First-principles data

1. Sr2PdZnSi6 (Cm), at 15 GPa: PET-OMat-S (machine-learned potential) volume 16.6 Å³/atom
2. indium aluminum gallium nitride In$_{2}$Al$_{2}$GaN$_{5}$ (#5): PET-OMat-S (machine-learned potential) volume 12.8 Å³/atom
3. L10 NiCo (#123): WC volume 10.4 Å³/atom
4. NiFe (P-6m2): DFT (PBEsol) volume 10.7 Å³/atom [measured: NiFe (P4/mmm): volume = 11.49 Å³/atom (diffraction)]
5. TiO2 (P3121), +1.6% uniaxial strain along [1-100]: MACE-MPA-0 (machine-learned potential) volume 19.8 Å³/atom [measured: unstrained TiO2 (P42/mnm): volume = 10.40 Å³/atom (diffraction)]
6. Ti$_{6}$AlSiC$_{4}$ (#187), +3% equibiaxial strain in (0001): optB88-vdW volume 13.0 Å³/atom
7. Li3TaO4 (Pmn21): MACE-MPA-0 (machine-learned potential) volume 11.8 Å³/atom [measured: Li3TaO4 (C2/c): volume = 9.43 Å³/atom (293 K, diffraction)]
8. TaSi4C5 (R3m): DFT (PBE) volume 11.3 Å³/atom
9. Pb$_{2}$SeTe (#99), +1% [001] uniaxial strain: DFT (PBEsol) volume 31.5 Å³/atom
10. intermetallic Au$_{3}$Ag$_{3}$Bi$_{2}$ (#25): DFT (PBEsol) volume 20.4 Å³/atom
11. CuPt-type InGaAs$_{2}$: DFT (PBEsol) volume 25.5 Å³/atom
12. intermetallic FeAg$_{3}$ (#25): DFT (PBE) volume 16.5 Å³/atom
13. ScGaAs2 (P3m1), at 4 GPa: PET-OMat-S (machine-learned potential) volume 24.7 Å³/atom
14. scandium indium nitride Sc$_{5}$In$_{2}$N$_{7}$ (#71), Immm atomic arrangement with 48% mixed pairs: DFT (PBEsol) volume 11.6 Å³/atom
15. Hg$_{5}$Se$_{4}$Te (#119): r2SCAN meta-GGA volume 30.8 Å³/atom
16. strontium zirconium tin oxide Sr$_{2}$ZrSnO$_{6}$ (#225): r2SCAN meta-GGA volume 13.9 Å³/atom
17. copper indium aluminum selenide Cu$_{2}$InAlSe$_{4}$ (#164): r2SCAN+D3(BJ) volume 23.7 Å³/atom
18. Pb2AlNbO6 (P4/mmm): PET-OMAD-S+D3(BJ) (machine-learned potential) volume 11.9 Å³/atom
19. GeSSe (#156): PBE+D3(BJ) volume 20.8 Å³/atom
20. antifluorite K$_{2}$OsBr$_{6}$, +2% [001] uniaxial strain: PET-OMat-S (machine-learned potential) volume 32.8 Å³/atom [measured: unstrained K2OsBr6 (Fm-3m): volume = 30.35 Å³/atom (diffraction)]
21. In$_{2}$Ga$_{2}$AsBi$_{3}$ (#160): DFT (PBE) volume 34.2 Å³/atom
22. hafnium titanium aluminum nitride Hf$_{2}$Ti$_{2}$AlN$_{3}$ (#194), -2% equibiaxial strain in (0001): DFT (PBE) volume 12.3 Å³/atom
23. bcc Ni: DFT (PBE) volume 11.0 Å³/atom [measured: Ni (Fm-3m): volume = 10.94 Å³/atom (diffraction)]
24. cadmium indium gallium selenide CdInGaSe$_{4}$ (#16): MACE-MPA-0 (machine-learned potential) volume 29.1 Å³/atom
25. intermetallic TiTaWMo (#35): DFT-LDA volume 15.7 Å³/atom
26. sodium copper fluoride Na$_{2}$CuF$_{4}$ (#14): DFT (PBE) volume 13.0 Å³/atom [measured: volume = 12.26 Å³/atom (diffraction)]
27. barium cadmium phosphide BaCd$_{2}$P$_{2}$ (#164), -0.8% equibiaxial strain in (0001): DFT (PBE) volume 25.8 Å³/atom
28. Sn5S3Te2 (I4/mmm): SevenNet-0 (machine-learned potential) volume 28.1 Å³/atom
29. DyTlSeTe (#160): MACE-MPA-0 (machine-learned potential) volume 32.5 Å³/atom
30. h-ScN (P63/mmc): PET-OMat-S (machine-learned potential) volume 13.6 Å³/atom [measured: ScN (Fm-3m): volume = 10.94 Å³/atom (diffraction)]
31. Ti$_{3}$Co$_{3}$Ge$_{2}$Si (#174): PET-MAD-S 1.6 (machine-learned potential) volume 13.3 Å³/atom
32. CsCl-type SrCd: r2SCAN meta-GGA volume 33.1 Å³/atom [measured: volume = 32.07 Å³/atom (diffraction)]